[rev-vdW-DF2] Al2Ni (space group I4/mmm), Ge dopant on an Al site (Ge_Al), 1 out of 18: density of states within about 0.4 eV of the Fermi energy = 0.287 states/eV per atom
[r2SCAN+rVV10] HfO8Si2Th(100) surface (space group I-4m2), 6.9 Å thick film: surface formation energy = 1.08 J m⁻²
[DFT (LDA)] hcp Sc (space group P63/mmc), (10-11) surface, 5.0 Å film: calculated band-gap energy = 0.00 eV; vs measured: bulk Sc (P63/mmc): band gap = 0 eV (a metal, no gap)
[bond-order (force field)] CdTe2Zn (space group P3m1): atomic volume = 30.7 A^3/atom
[vdW-DF-cx] Be3S2Te2Zn(11-20) surface (space group R3m), 9.6 Å thick film: valence band maximum below the vacuum level = 5.50 eV
[vdW-DF-cx] InLi3(100) surface (space group I4/mmm), 8.4 Å thick film: work function Φ = 3.53 eV
[DFT (PBEsol)] molybdenum trioxide, P dopant on an O site (P_O) (site 1 of 3) in a sheet, 4.17% P doping: calculated widest DOS gap near the Fermi level EF = 0.633 eV, calculated gap between the highest occupied and lowest unoccupied levels = 0.633 eV
[DFT (r2SCAN)] Al3CoRhRu(010) surface (space group Amm2), 6.2 Å thick film: density of states within about 0.2 eV of the Fermi energy = 0.633 states/eV per atom
[DFT (PBEsol)] cerium dialuminide (space group Fd-3m): density of states within about 0.4 eV of the Fermi energy = 1.901 states/eV per atom, spin polarisation of the electronic states near the Fermi level = 41.04 %, highest spin magnetic moment among all atomic sites = 0.533 Bohr magnetons; vs measured: ordered moment = 0.63 μB (for Ce, site-averaged ordered moment)
[DFT (PBEsol)] silicon carbide(10-10) surface (space group P63/mmc), 7.4 Å thick film: ⟨dNN⟩ = 1.986 angstrom, z_max − z_min of the slab's atomic positions = 6.380 angstrom, shortest interatomic contact = 1.960 angstrom
[PBE+D3(BJ)] HfSe3TeZr (space group P21/m), two-dimensional (2D) nanosheet, 2-layer slab: ⟨dNN⟩ = 2.700 angstrom, thickness d from the bottommost to the topmost atom = 9.940 angstrom, average spacing between neighboring layers = 6.269 angstrom
[revPBE] boron nitride, thin (110)-oriented layer, approx. thickness 8 Å, In instead of the outermost B: density of states within about 0.2 eV of the Fermi energy = 0.255 states/eV per atom
[DFT (LDA)] Sc3AlN4 (space group Cmmm), neutral N vacancy (next to 1 Al and 5 Sc), 32-atom cell, from the pure elements: E_f = 3.93 eV
[SCAN] MnS (space group R-3m): highest spin magnetic moment among all atomic sites = 4.349 Bohr magnetons; vs measured: MnS (α, Fm-3m): ordered moment = 5 μB (for Mn, 4.2 K)
[SevenNet-l3i5 (machine-learned potential)] germanium nitride (space group I-43d), S dopant on a N site (S_N), 1 out of 16: substitution energy E_sub = 1.73 eV
[MACE-MPA-0 (machine-learned potential)] CoRh(11-20) surface (space group P-6m2), 9.3 Å thick film: surface formation energy = 2.38 J m⁻²
[DFT (PBEsol)] PtNiGeSi (space group P21/m), (010) surface, 7.1 Å film: work function Φ = 4.82 eV
[DFT (PBEsol)] RbFe2As2 (space group I4/mmm): atomic volume = 19.8 A^3/atom
[GLLB-SC] Cd2HgS5Zn2 (space group Cm): calculated band-gap energy = 1.91 eV
[DFT (PBEsol)] Fe2GaO4 (space group Fd-3m): mass per unit volume = 5.593 g/cm3, ⟨dNN⟩ = 1.919 angstrom, lattice parameter a = 8.354 angstrom, average distance d_avg from Ga to the 4 nearest atoms = 1.864 angstrom; vs measured: a = 8.368 Å (spinel)
[PBE+D4] BaCd2Sb2(11-20) surface (space group P-3m1), 4.9 Å thick film: electron affinity χ = 3.00 eV
[GFN1-xTB (tight binding)] C2N2Ti3V (space group R3m): GH = 121.0 GPa, E_Hill = 311.9 GPa, C11 = 425.7 GPa, C12 = 189.5 GPa, C13 = 151.1 GPa, C33 = 384.9 GPa
[DFT (LDA)] ferroelectric orthorhombic hafnium oxide(100) surface, 10.4 Å thick film (remark: doubtful: a label or description may not fit the structure that was computed): electron affinity χ = 3.39 eV; vs measured: HfO2 (phase not stated): electron affinity = 2.5 eV
[DFT (PBEsol)] AlF5Fe (space group Immm): highest spin magnetic moment among all atomic sites = 3.563 Bohr magnetons